Measurements on Ti (P63/mmc) at ambient pressure find a volume of 17.64 Å³/atom (diffraction). With PET-MAD-S 1.6 (machine-learned potential), we obtain for Ti (P6/mmm) (at 2 GPa) an atomic volume of 16.8 Å^3/atom.

With PET-OMat-S (machine-learned potential), we obtain for TaVCrC (P-3m1) (at 12 GPa) an atomic volume of 11.9 Å^3/atom.

In the lab, FeSb2 (Pnnm) shows a volume of 20.94 Å³/atom (diffraction). Calculations on FeSb2 (iron diantimonide) (Pnnm) with vdW-DF-C09 yield an atomic volume of 19.8 Å^3/atom.

In experiments on unstrained Cu2O (Pn-3m), the volume is 12.97 Å³/atom (diffraction). Calculations on cuprite (cuprous oxide) ((001) biaxial strain, ε = +1.2%) with PET-OMAD-S (machine-learned potential) yield an atomic volume of 12.6 Å^3/atom.

Experiment gives unstrained CuO (C2/c) a volume of 10.13 Å³/atom (diffraction). With GGA-PBE, we obtain for CuO (cupric oxide) (P4_2/mmc) ((001) biaxial strain, ε = -0.8%) an atomic volume of 11.2 Å^3/atom.

Calculations on SbVSe4 (P-6m2) ((11-20) biaxial strain, ε = +1%) with PBE+D3(BJ) yield an atomic volume of 22.6 Å^3/atom.

In the lab, unstrained PbTiO3 (I4/m) shows a volume of 14.65 Å³/atom (293 K, diffraction). Calculations on pre-perovskite lead titanate (+1% [110] uniaxial strain) with optB88-vdW yield an atomic volume of 15.2 Å^3/atom.

With GGA-PBE, we obtain for Fe2CoPd (Pmmm) an atomic volume of 12.7 Å^3/atom.

Experiment gives CuAlS2 (I-42d) a volume of 18.57 Å³/atom (diffraction). With PET-OMat-S+D3(BJ) (machine-learned potential), we obtain for chalcopyrite copper aluminum disulfide an atomic volume of 18.0 Å^3/atom.

With GGA-PBEsol, we obtain for Sc5In2GaN8 (Cm) (+1.5% [100] uniaxial strain) an atomic volume of 11.5 Å^3/atom.

With r²SCAN, we obtain for CuIn2SnO6 (P-6m2) (at 20 GPa) an atomic volume of 11.4 Å^3/atom.

Calculations on Ga3AlB2N6 (Cm) with LDA yield an atomic volume of 11.3 Å^3/atom.

Calculations on GaAlO3 (R3) with GGA-PBE yield an atomic volume of 9.8 Å^3/atom.

With CHGNet 0.3.0 (machine-learned potential), we obtain for MoNbAl4 (P2) (at 2.5 GPa) an atomic volume of 15.5 Å^3/atom.

Calculations on Li2Be2CTe (P4mm) (at 5 GPa) with PET-OMat-S (machine-learned potential) yield an atomic volume of 12.0 Å^3/atom.

Calculations on Hg4SSeTe2 (Pm) (at 1.5 GPa) with GGA-PBE yield an atomic volume of 31.5 Å^3/atom.

With SevenNet-l3i5 (machine-learned potential), we obtain for HfTi2V2N5 (R3m) ((0001) biaxial strain, ε = +1.6%) an atomic volume of 9.8 Å^3/atom.

Calculations on NbCl2Br2 (Cm) (at 3 GPa) with PET-OMat-S+D3(BJ) (machine-learned potential) yield an atomic volume of 23.8 Å^3/atom.

Measurements on unstrained SiO2 (P1) find a volume of 14.74 Å³/atom (diffraction). Calculations on SiO2 (silica) (P1) ((001) biaxial strain, ε = -0.5%) with GGA-PBEsol yield an atomic volume of 17.3 Å^3/atom.

With GGA-PBEsol, we obtain for MgCdZnO3 (P-3m1) (P-3m1 ordered phase, 0% dissimilar pairs) an atomic volume of 10.7 Å^3/atom.

With PET-OMat-S+D3(BJ) (machine-learned potential), we obtain for RbYOTe (Pmm2) ((001) biaxial strain, ε = -0.75%) an atomic volume of 32.8 Å^3/atom.

Calculations on ordered Hf0.5Zr0.5O2 (Pmmn) (+0.8% [001] uniaxial strain) with PET-OMat-S (machine-learned potential) yield an atomic volume of 11.5 Å^3/atom.

With LDA, we obtain for PbSn3O4 (Cm) an atomic volume of 16.8 Å^3/atom.

In the lab, unstrained Cu2SnS3 (Cc) shows a volume of 20.06 Å³/atom (293 K, diffraction). With PET-MAD-S 1.6 (machine-learned potential), we obtain for Cu2SnS3 (Cc) (-1.2% uniaxial strain along [010]) an atomic volume of 19.9 Å^3/atom.

In the lab, unstrained BaTiO3 (R3m) shows a volume of 12.83 Å³/atom (diffraction). Calculations on rhombohedral BaTiO3 (R3m) (-1% uniaxial strain along [0001]) with vdW-DF-cx yield an atomic volume of 12.8 Å^3/atom.

Calculations on LaRe2SiC (Cmcm) with GGA-PBE yield an atomic volume of 16.7 Å^3/atom.

With GGA-PBEsol, we obtain for TaWC2 (C2/m) ((001) biaxial strain, ε = -1.5%) an atomic volume of 10.5 Å^3/atom.

Calculations on SnGeSi2O8 (Immm) with GGA-PBEsol yield an atomic volume of 9.3 Å^3/atom.

With GGA-PBEsol, we obtain for ordered Ge0.5Si0.5O2 (P2_1) an atomic volume of 14.6 Å^3/atom.

With r²SCAN, we obtain for K2RbScCl6 (Fm-3m) an atomic volume of 33.6 Å^3/atom.

With GGA-PBEsol, we obtain for Ga4P3N (P-43m) an atomic volume of 17.6 Å^3/atom.

In experiments on PtTl2 (I4/mcm), the volume is 21.58 Å³/atom (diffraction). Calculations on PtTl2 (I4/mcm) with r²SCAN yield an atomic volume of 22.6 Å^3/atom.